DFT-PBEsol predicts that Y3Ni2O6 (I4/mmm) has a formation energy of -2.7 eV per atom.

DFT-r2SCAN predicts that Y3Ru2Cd (P4/mmm) has a density of states within about 0.2 eV of the Fermi level of 0.622 states/eV per atom, a Drude plasma energy (mean over directions) of 4.967 eV, a Drude plasma energy (in the basal plane) of 5.044 eV, a Drude plasma energy (along c) of 4.811 eV, a resistivity times mean free path, ρλ (mean over directions) of 11.87 10⁻¹⁶ Ω m² and a resistivity times mean free path, ρλ (in the basal plane) of 11.29 10⁻¹⁶ Ω m².

r2SCAN+SOC gives orthorhombic MoC (molybdenum monocarbide) (No. 63) (under an applied pressure of 12 GPa) a volume of 11 Å³ per atom.

DFT-PBEsol predicts that orthorhombic In$_{4}$NP$_{3}$ (No. 38) (remark: without LO-TO splitting) has a highest zone-center phonon frequency of 444 cm⁻¹.

DFT-HSE06 predicts that cubic CMg$_{2}$OSc$_{6}$ (No. 225) (remark: without LO-TO splitting) has a highest zone-center phonon frequency of 496 cm⁻¹.

DFT-PBEsol predicts that tetragonal AuCuIn$_{4}$ (No. 123) has a formation energy of -0.1 eV per atom.

DFT-HSE06 gives monoclinic Cu$_{2}$MgO$_{4}$Si (No. 12) (remark: without LO-TO splitting) a highest zone-center phonon frequency of 796 cm⁻¹.

DFT-r2SCAN gives rhombohedral In$_{6}$O$_{12}$W (No. 148) a volume of 12 Å³ per atom. Experiment gives it a volume of 12.19 Å³/atom (diffraction).

DFT-r2SCAN predicts that trigonal CdS$_{6}$Se$_{2}$Zn$_{7}$ (No. 156) (remark: without LO-TO splitting) has a highest zone-center phonon frequency of 342 cm⁻¹.

DFT (LDA) predicts that Rb2AlH5 (P4/mmm) (on the lattice of Cs2AlH5) (remark: without LO-TO splitting) has a highest zone-center phonon frequency of 1435 cm⁻¹.

DFT-HSE06 predicts that rhombohedral K$_{4}$Sb$_{2}$Zn (No. 166) (remark: doubtful) has a hole mass (harmonic mean over directions) of 1.529 m_e.

DFT (LDA) gives orthorhombic AgAlTe$_{2}$ (silver aluminum telluride) (No. 31) (+0.8% (100) biaxial strain) a volume of 30 Å³ per atom. When unstrained AgAlTe2 (I-42d) is measured, the volume is 29.31 Å³/atom (diffraction).